Simulation summary

crystal  space group  functional  V/N [Å^3/atom]  lab value
AgCd3PS6  Cc  DFT (r2SCAN)  23.3  -
Y<sub>6</sub>Zn<sub>5</sub>Sn  Cmmm, no. 65  DFT (r2SCAN)  23.4  -
CeMn3Cr4O12  Im-3  r2SCAN+U  10.2  -
Ca4AuSn8  Pmm2  DFT (r2SCAN)  27.6  -
BiCuPdTe3  P212121  r2SCAN+rVV10  26.9  -
Sc<sub>6</sub>Fe<sub>2</sub>Pt  Immm, no. 71  DFT (r2SCAN)  19.5  -
SrErIO<sub>6</sub>  P-31c, no. 163  DFT (r2SCAN)  15.2  -
Sr<sub>2</sub>CaNbO<sub>6</sub>  C2/m, no. 12  DFT (r2SCAN)  14.4  -
CsMgScF<sub>6</sub>  Imma, no. 74  DFT (r2SCAN)  16.4  -
CsN<sub>2</sub>H<sub>5</sub>S<sub>2</sub>O<sub>6</sub>  P2<sub>1</sub>2<sub>1</sub>2<sub>1</sub>, no. 19  r2SCAN+rVV10  12.1  volume 12.69 Å³/atom (295 K, diffraction)
BaAgScS3  Pnma  DFT (r2SCAN)  23.2  -
ZrIn2  Pnma  DFT (r2SCAN)  22.4  -
Cs<sub>2</sub>S<sub>2</sub> (dicesium disulfide)  Immm, no. 71  r2SCAN+rVV10  41.5  volume 43.97 Å³/atom (diffraction)
C4H14Cl4HgN2  P21/c  r2SCAN+rVV10  10.7  volume 10.93 Å³/atom (293 K, diffraction)
gamma-magnesium silver antimonide  -  DFT (r2SCAN)  24.6  MgAgSb (I-4c2): volume 22.27 Å³/atom (diffraction)
Ca3ScSe4  P4/mmm  DFT (r2SCAN)  24.4  -
Ta<sub>4</sub>Nb<sub>5</sub>W  P4/mmm, no. 123  DFT (r2SCAN)  17.8  -
Y<sub>2</sub>Rh<sub>3</sub>Ir  R-3m, no. 166  DFT (r2SCAN)  17.6  -
CaMn2AsN  Cmcm  DFT (r2SCAN)  15.9  -
FrLiMnS<sub>2</sub>  I-4m2, no. 119  r2SCAN+rVV10  24.1  -
Ni6PtGa  P-6m2  DFT (r2SCAN)  11.5  -
K<sub>4</sub>AgZn<sub>3</sub>F<sub>12</sub>  Im-3m, no. 229  DFT (r2SCAN)  14.1  -
Ti6MnSe2  P-62m  DFT (r2SCAN)  15.7  -
CuFeAu<sub>2</sub>O<sub>6</sub>  C2/c, no. 15  r2SCAN+U  11.6  -